Relaxed structures from a DFT study of anatase TiO2 (I41/amd) with Ge on 3.12% of the Ti sites (9.1×10²⁰ cm⁻³); periodic array of neutral dopants, at the undoped r2SCAN lattice

They can include metastable forms, forms that only their symmetry keeps from distorting, and reference structures, such as a clean host or a free molecule. Many lattices were held, and may come from another functional.

A doped cell (1 Ge, 64 O and 31 Ti atoms), relaxed in r2SCAN on the undoped crystal's lattice:
96
Lattice="-7.5551 -7.5551 0 7.5551 -7.5551 0 0 -7.5551 9.58" pbc="T T T"
O 0 -14.162 0.786
O -3.778 -10.394 0.793
O -0.001 -10.391 0.786
O 3.777 -10.358 0.835
O -3.778 -6.603 0.794
O 0 -6.607 0.786
O 3.777 -6.639 0.835
O 0 -2.836 0.785
Ti 0 -12.276 1.199
Ti 3.778 -12.234 1.219
Ti -3.778 -8.498 1.2
Ti 0.043 -8.499 1.181
Ge 3.778 -8.499 1.201
Ti 7.513 -8.499 1.181
Ti 3.778 -4.763 1.218
Ti 0 -4.721 1.2
O -1.886 -12.274 1.614
O 1.885 -12.28 1.614
O -5.674 -8.498 1.604
O -1.883 -8.498 1.604
O 1.918 -8.499 1.565
O 5.637 -8.499 1.566
O -1.886 -4.724 1.614
O 1.885 -4.718 1.614
O 3.777 -8.499 3.094
O -0.032 -16.055 3.162
O -3.778 -12.277 3.196
O 0 -12.276 3.192
O 3.777 -12.276 3.197
O -3.778 -8.499 3.188
O 0.032 -8.499 3.162
O 0 -4.72 3.193
Ti -1.892 -16.054 3.598
Ti -5.67 -12.273 3.598
Ti -1.886 -12.272 3.598
Ti 1.885 -12.281 3.598
Ti -5.673 -8.5 3.565
Ti -1.883 -8.499 3.565
Ti 1.892 -8.5 3.598
Ti -1.886 -4.726 3.598
O -1.893 -14.163 4.007
O 1.88 -14.171 3.996
O -5.674 -10.381 3.997
O -1.881 -10.382 3.995
O 1.894 -10.39 4.006
O 5.661 -10.39 4.007
O -1.88 -6.617 3.995
O 1.894 -6.607 4.007
O -1.926 -16.054 5.575
O 1.869 -16.054 5.572
O -5.661 -12.267 5.586
O -1.894 -12.267 5.585
O 1.894 -12.285 5.585
O 5.661 -12.286 5.585
O -1.87 -8.499 5.572
O 1.927 -8.499 5.574
Ti 1.882 -17.931 5.99
Ti -5.654 -14.157 5.991
Ti -1.9 -14.158 5.99
Ti 1.882 -14.176 5.989
Ti -1.881 -10.376 5.99
Ti 1.901 -10.394 5.99
Ti 5.655 -10.395 5.99
Ti -1.881 -6.622 5.989
O -0.008 -17.938 6.395
O -0.008 -14.17 6.395
O 3.778 -14.202 6.405
O -3.777 -14.147 6.407
O -3.777 -10.35 6.406
O 0.009 -10.382 6.394
O 3.778 -10.406 6.406
O 0.009 -6.616 6.394
O -1.895 -17.952 7.984
O 1.886 -17.937 7.974
O -5.66 -14.154 7.984
O -1.894 -14.155 7.984
O 1.887 -14.172 7.973
O 5.669 -14.172 7.972
O -1.885 -10.382 7.973
O 1.895 -10.398 7.983
Ti -3.778 -17.948 8.414
Ti -0.006 -17.946 8.383
Ti 3.776 -17.94 8.382
Ti -7.551 -14.163 8.382
Ti -3.778 -14.159 8.414
Ti -0.006 -14.163 8.382
Ti 3.777 -14.168 8.382
Ti 0.004 -10.391 8.382
O -0.001 -19.832 8.788
O -3.778 -16.054 8.789
O -0.003 -16.054 8.783
O 0.001 -12.277 8.788
O 3.778 -12.309 8.818
O -3.777 -12.244 8.818
O 0.004 -8.499 8.783
O 3.779 -16.054 8.887
